Calculated properties

Calculations on ZrSiO4 in I41/amd with PBE0@PBE yield a calculated band gap of 7.64 eV. When ZrSiO4 (I41/amd) is measured, the band gap is 6.5 eV (body-centred tetragonal, approximate experimental value). With WC, we obtain for TiSi2-type Ge2Ti(010) (d_slab = 10.7 Å) a calculated band gap of 0.00 eV. Experimentally, bulk Ge2Ti (Fddd) has a band gap of 0 eV (metallic, no gap). With HSE06@PBE, we obtain for Cs2I6Te(111) in Fm-3m (d_slab = 6.7 Å) a calculated band gap of 2.29 eV. In the lab, bulk Cs2I6Te (Fm-3m) shows an optical gap of 1.59 eV (approximate, UV-visible diffuse reflectance). With GW (G0W0@PBE), we obtain for B4N3P in P-43m a calculated band gap of 2.89 eV. Calculations on a sheet of BiSbTe3 in R3m (2 layers) with r2SCAN+D3(BJ) yield a calculated band gap of 0.62 eV. With optB88-vdW, we obtain for HfTaSi in Pnma a calculated band gap of 0.00 eV. Calculations on ordered GeTe0.25S0.75 in Pm-3m with PBE yield a calculated band gap of 0.00 eV. With HSE06@PBE, we obtain for AlAs3Ga2In3P3(010) in Cm (d_slab = 18.3 Å) a calculated band gap of 1.42 eV. With AM05, we obtain for TaW(100) in Cmmm (d_slab = 4.8 Å) a calculated band gap of 0.00 eV. Calculations on ordered In0.4Ga0.4Al0.2As(010) in Cm (d_slab = 8.2 Å) with HSE06@PBE yield a calculated band gap of 1.67 eV. With PBEsol, we obtain for orthorhombic CoP(001) (d_slab = 5.5 Å) a calculated band gap of 0.00 eV. With r2SCAN+D3(BJ), we obtain for a (110)-oriented film of AlAs (~14 Å thick, outermost As replaced by Sb) a calculated band gap of 0.53 eV. With PBE, we obtain for an atomically thin sheet of As2I3P3Sb2 a calculated band gap of 0.35 eV. With PBEsol, we obtain for wurtzite SeZn in P6_3mc a calculated band gap of 1.27 eV. As measured, it has a band gap of 2.8 eV (wurtzite, 300 K, direct). Calculations on a (001)-oriented film of Al6Co (thickness: approx. 13 Å) with r2SCAN yield a calculated band gap of 0.00 eV. Calculations on Al12As8P3Sb in Cm with HSE03 yield a calculated band gap of 1.89 eV. With revPBE, we obtain for O6Si2Zr in C222 a calculated band gap of 5.25 eV. Calculations on beta-Ge3N4(0001) in P6_3/m (d_slab = 7.7 Å) with HSE06@PBE yield a calculated band gap of 2.05 eV. Calculations on ordered Ta0.5Nb0.5Te4 in P422 with PBE0 yield a calculated band gap of 0.00 eV. With RPBE+D3, we obtain for a (010) film of GaAl2P3 (about 12 Å thick ({110} on the underlying cubic axes), with As for the outermost P) a calculated band gap of 1.18 eV. With PBE, we obtain for HfS3 in P21/m a calculated band gap of 1.01 eV. Measurements on it find a band gap of 2.45 eV (monoclinic P2_1/m, single crystal, UV-VIS absorption). With PBE, we obtain for ordered Sn0.5Si0.5 in F-43m a calculated band gap of 0.39 eV. Calculations on BiGa(001) in P4/nmm (d_slab = 18.8 Å) with PBEsol yield a calculated band gap of 0.00 eV. Calculations on a sheet of GeBiSbTe4 in R3m (2 layers) with HSE06 yield a calculated band gap of 0.00 eV. Experimentally, bulk GeBiSbTe4 (trigonal, R-3m) has a band gap of 0.2 eV. With HSE06, we obtain for the (001) surface of rock-salt CaS in Fm-3m (5.6 Å film) a calculated band gap of 3.79 eV. In the lab, bulk CaS (NaCl type, Fm-3m) shows a band gap of 4.43 eV (single crystal, 2 K, indirect, X conduction band to Gamma valence band). Calculations on a (100)-oriented film of GeNiPdSi (film thickness ~8 Å, plane indexed on the ordered lattice) with PBEsol yield a calculated band gap of 0.00 eV. With HSE06@PBE, we obtain for MgO3Si(100) in C2/m (d_slab = 6.2 Å) a calculated band gap of 6.70 eV. Experimentally, bulk MgO3Si (enstatite, Pbca) has a band gap of 8.8 eV (300 K, normal-incidence specular reflectance). Calculations on AlMgO4Sc(11-20) in R3m (d_slab = 6.5 Å) with PBE yield a calculated band gap of 3.73 eV. With HSEsol, we obtain for a (100)-oriented film of Ba2O6PbSn (~9 Å thick, outermost O replaced by Se) a calculated band gap of 0.63 eV. Calculations on AsTa in P6_3/mmc with PBE yield a calculated band gap of 0.00 eV. Calculations on ordered TiPtGe0.5Si0.5(11-20) in R3m (d_slab = 4.2 Å) with LDA yield a calculated band gap of 0.00 eV. Calculations on an atomically thin sheet of ordered Si1.5Ge0.5CO2 in C2 (1L) with r2SCAN+D3(BJ) yield a calculated band gap of 2.80 eV.